With DFT (LDA), we obtain for Au₃Pd₂In in P6̄m2 a mean atomic volume of 16.4 Å3/atom.

In the lab, unstrained SrWO4 (I41/a) shows a static permittivity of 8.6 (powder, microwave permittivity measurement). With DFT-r2SCAN, we obtain for scheelite strontium tungsten oxide (uniaxial [110] strain of -1.5%) a static dielectric constant κ of 8.7.

With PET-OMat-S (machine-learned potential), we obtain for Ag2LaInSi in I4mm a bulk modulus K of 74 GPa.

In experiments on BaPtGe3 (I4mm), the volume is 21.31 Å³/atom (293 K, diffraction). With DFT-r2SCAN, we obtain for BaPtGe₃ in I4mm a mean atomic volume of 21.7 Å3/atom.

With HISS, we obtain for TiAlMoNi in Cmm2 a mean atomic volume of 13.9 Å3/atom.

Calculations on LaAu in Cmcm (lattice fixed to that of LaNi) with HISS+SOC yield a density of states N(E) averaged over approximately E_F ± 0.2 eV of 0.447 states/eV per atom and an average Fermi velocity of 5.774 10⁵ m/s.

Calculations on Ca₂OBrI in C2/m with DFT-PBEsol (remark: without LO-TO splitting) yield a highest phonon wavenumber at q = 0 (without LO–TO splitting) of 509 1/cm.

Measurements on MgF2 (P42/mnm) find a highest zone-centre phonon of 511.2 cm⁻¹ (rutile, single crystal, 300 K, Raman spectroscopy). With DFT-r2SCAN, we obtain for tetragonal magnesium difluoride (initial symmetry Pnnm) (remark: without LO-TO splitting) a highest phonon wavenumber at q = 0 (without LO–TO splitting) of 526 1/cm.

Calculations on Bi₂SSeCl₂ in Cm with DFT (LDA) yield a mean atomic volume of 26.9 Å3/atom.

With BEEF-vdW, we obtain for Ti₃Si in I4/mmm a ΔH_f of -0.42 eV per atom.

With rev-vdW-DF2, we obtain for 1T-platinum disulphide in P3̄m1 (+3.38% [11̄00]/[0001] shear strain) a lowest optical-branch frequency at the BZ center (negative for an imaginary mode) of 291.2 1/cm.

Experiment gives WSnO4 (β, cubic, P213) a band gap of 2.6 eV. Calculations on orthorhombic WSnO₄ with DD-r²SCANH yield a calculated smallest direct gap of 2.748 eV.

With DFT-PBEsol, we obtain for RbBiSe2 in R-3m (on the lattice of RbBiS2) an average distance from each atom to its closest neighbor of 2.972 Å and a ⟨d_NN⟩ (Se site, 3-fold coordination) of 2.889 Å.

Calculations on Cs₃WO₃F₃ in R3 with CHGNet 0.3.0 (machine-learned potential) (remark: without LO-TO splitting) yield a highest phonon wavenumber at q = 0 (without LO–TO splitting) of 906 1/cm.

Calculations on MnIr₂Ga in P4/mmm with DFT-HSE06 yield a density of states N(E) averaged over approximately E_F ± 0.2 eV of 0.387 states/eV per atom, an electron spin polarization in an energy window around E_F of 54.96 % and a maximum spin magnetic moment on a single atom of 4.163 μB.

With vdW-DF3-opt1, we obtain for Sc2GeTe in R-3m a ΔH_f of -1.11 eV per atom.

With DFT-PBEsol, we obtain for MgCd₂ZnO₄ in Pm an electron effective mass of 0.13 m0.

Calculations on KBaSb in P6₃/mmc with DFT (LDA) (remark: without LO-TO splitting) yield a highest phonon wavenumber at q = 0 (without LO–TO splitting) of 184 1/cm.

With DFT (LDA), we obtain for TiPt₂Se₄Te₂ in P3̄m1 (+2% strain along the [112̄0] axis, no transverse cell relaxation) a total magnetic moment per atom of 0.02 μB/atom.

With rVV10, we obtain for Al₂B in P3̄m1 (lattice fixed to that of Al₂C) a lowest optical-branch frequency at the BZ center (negative for an imaginary mode) of 265.2 1/cm.

Experiment gives unstrained FeVO4 (phase I, P-1) a band gap of 2.1 eV. With DFT-r2SCAN, we obtain for FeVO4 in F222 (on the lattice of FeNbO4) a calculated band-gap energy of 0.33 eV.

With DFT-PBEsol, we obtain for La₄Al₂O in I4/mmm (lattice fixed to that of La₄Ga₂O) a density of states N(E) averaged over approximately E_F ± 0.2 eV of 0.948 states/eV per atom.

Calculations on ScZn₂Al in P4/mmm with DFT-r2SCAN yield a basal-plane resistivity scaling figure of merit (ρ_0λ) of 9.686 10⁻¹⁶ Ω m² and an out-of-plane (c-axis) ρλ product of 7.457 10⁻¹⁶ Ω m².

With DFT-PBEsol, we obtain for Cu₃AgSi₂Se₆ in P1 a directional harmonic mean hole mass ⟨1/m_h*⟩⁻¹ of 0.652 m0, a Hill shear modulus of 25.85 GPa, an E_VRH of 69.11 GPa, a Γ-point frequency of the computational cell's topmost phonon branch of 431.9 1/cm, an E_mix (ref. Cu₂SiSe₃ and Ag₂SiSe₃, both Cmc21) of 5.240 meV per atom and a Poisson's ratio ν_H in the Hill approximation of 0.337.

With vdW-DF, we obtain for LiScPtSn in F4̄3m an electron effective mass of 1.58 m0.

Calculations on Sr₂ZnAl₃ in Cm with PET-OMat-S (machine-learned potential) yield a lowest optical-branch frequency at the BZ center (negative for an imaginary mode) of 82.44 1/cm.

Calculations on Ba2WO5 in Pnma with DFT-r2SCAN yield a mean atomic volume of 15.3 Å3/atom.

Calculations on Sr₃Co₂O₆ in I4/mmm with DFT-r2SCAN yield a density ρ of 5.453 g/cm3, an average distance from each atom to its closest neighbor of 2.083 Å, a lattice constant a of 3.788 Å, a c of 20.23 Å and a ⟨d_NN⟩ (Co site, 5-fold coordination) of 1.926 Å.

Measurements on unstrained BN (hexagonal, P63/mmc) find a band gap of 6.4 eV (approximate). With GFN1-xTB (tight binding), we obtain for hexagonal boron nitride (+1.5% [0001]/[11̄00] shear strain) a calculated band-gap energy of 4.00 eV.

With DFT-r2SCAN, we obtain for V2AlC in R-3m (remark: without LO-TO splitting) a highest phonon wavenumber at q = 0 (without LO–TO splitting) of 715 1/cm.

With DFT-PBEsol, we obtain for TiMoGe₄ in C2/m a mean atomic volume of 15.2 Å3/atom.

With WC, we obtain for AgCuHgGeSe4 in I-4 (+1% biaxial strain in the (100) plane) a calculated band-gap energy of 0.00 eV.